First-principles data

Compound, Symmetry, System, experimental value, Functional, Remark, Result
Ti3Rh5, P4/mmm, -, -, PBEsol, -, formation energy -0.62 eV/atom
AlIn2PdPt2Ti3, Amm2, -, -, r2SCAN, "doubtful: the average over energy may be far from the value at the Fermi level itself, and can even change the other way", density of states within about 0.2 eV of the Fermi level 0.592 states/eV per atom
Ba4SbP, Cmcm, -, -, HSE06, -, bulk modulus 26 GPa
Ag2BaTe2, P-3m1, -, -, WC, without LO-TO splitting, highest zone-center phonon 132 cm-1
AgNa2Cl3, Immm, -, -, PBEsol, -, elastic Debye temperature 234.2 K
VGaO4, I4_1/a, -, -, PET-MAD-S 1.6 (machine-learned potential), without LO-TO splitting, highest zone-center phonon 864 cm-1
AlRbSbH, R3m, -, -, PBEsol, -, elastic constant C33 42.22 GPa; elastic constant C44 13.69 GPa; Poisson's ratio (Hill average) 0.243; longitudinal speed of sound in a polycrystal 3.719 km/s; transverse speed of sound in a polycrystal 2.166 km/s; elastic Debye temperature 239.0 K
Ag2SiSe3, P21/c, "-3.6% uniaxial strain along [010], other dimensions held", -, HSE06, -, calculated band gap 1.78 eV
Zr3S2Se3Te, P3m1, -, -, rVV10, -, volume 25.9 Å³/atom
AlMoNbTi3, I4/mmm, -, -, HSE06, -, density of states within about 0.4 eV of the Fermi level 0.957 states/eV per atom
Ca4Cu2SbAsBi2, Cm, -, -, LDA, -, density of states within about 0.2 eV of the Fermi level 0.473 states/eV per atom
Ga4PAsSb2, P3m1, -, -, PBEsol, -, formation energy -0.17 eV/atom
c-Zr3N4, -, "biaxial ε_∥ = +1%, (001) plane", unstrained Zr3N4 (I-43d): volume = 10.94 Å³/atom (diffraction), PBEsol, -, volume 10.9 Å³/atom
Ge4S2SeTe, P4mm, -, -, r2SCAN, -, hole mass (harmonic mean over directions) 0.110 m_e
ZnPtTiMg, F-43m, -, -, WC, -, volume 15.4 Å³/atom
BeBa3N2O, P4/mmm, -, -, LAK, -, formation energy -1.39 eV/atom
AlLaSeS, Pm, -, -, HSE06, -, mean distance from S to its nearest neighbour 2.429 Å
Zn2CuTa3, P4/mmm, -, -, HSE06, -, bulk modulus 169 GPa
Sr2Se3, I4_1md, at a pressure of 1 GPa, -, BLYP, -, calculated band gap 0.34 eV
Sc2FePd, P4/mmm, -, -, PBEsol+DMFT, -, largest lasting moment of a d shell in the paramagnet 0.195 μB; largest instantaneous moment of a d shell 1.661 μB; mass enhancement of the quasiparticles 1.178
Cu2ZrTi, P4mm, -, -, r2SCAN, -, calculated band gap 0.00 eV
SnCoMn2, F-43m, "ε_[111] = +1.2%, uniaxial", -, PBEsol+DMFT, -, largest lasting moment of a d shell in the paramagnet 3.575 μB; largest instantaneous moment of a d shell 3.722 μB
CoSi, Pnma, -, -, HSE06, -, volume 11.1 Å³/atom
Ca2S3O3, C2, -, -, r2SCAN+D3(BJ)-ATM, -, electron effective mass 0.67 m_e
RhSrBaGe, R3m, -, -, r2SCAN, -, volume 35.2 Å³/atom
Be6S5O, P31m, -, -, PBEsol+D3(BJ), -, lowest optical phonon at the zone centre (negative if imaginary) 169.9 cm⁻¹; mean electronic relative permittivity 5.392; long-wavelength refractive index (mean over directions) 2.322; birefringence (extraordinary less ordinary index) 0.024
Pt4SO3, I-42m, -, -, PET-OMAD-S (machine-learned potential), -, shear modulus (Hill average) 33.49 GPa; Young's modulus (Hill average) 94.20 GPa; highest zone-centre vibration of the computed cell 567.4 cm⁻¹; energy of mixing from PtS and PtO in the P42/mmc structure 27.72 meV/atom; Poisson's ratio (Hill average) 0.406; longitudinal speed of sound in a polycrystal 4.062 km/s
HfTe2, P6_3mc, at a pressure of 6 GPa, -, N12, -, density of states within about 0.2 eV of the Fermi level 0.337 states/eV per atom
Hf4SbAs3Bi4, I4mm, -, -, revTPSS, doubtful: it includes the strain energy of another functional's geometry, formation energy -0.23 eV/atom
SrCa3S4, Cmmm, -, -, r2SCAN+D3(BJ)-ATM, -, calculated band gap 2.78 eV
Al3In4P6Sb, Cm, [001]–[010] shear strain: +3%, -, PBEsol, -, energy relative to the unstrained cell 2.901 meV/atom; shear stress 1.280 GPa
GaIn3N4, P-43m, -, -, r2SCAN, -, volume 14.4 Å³/atom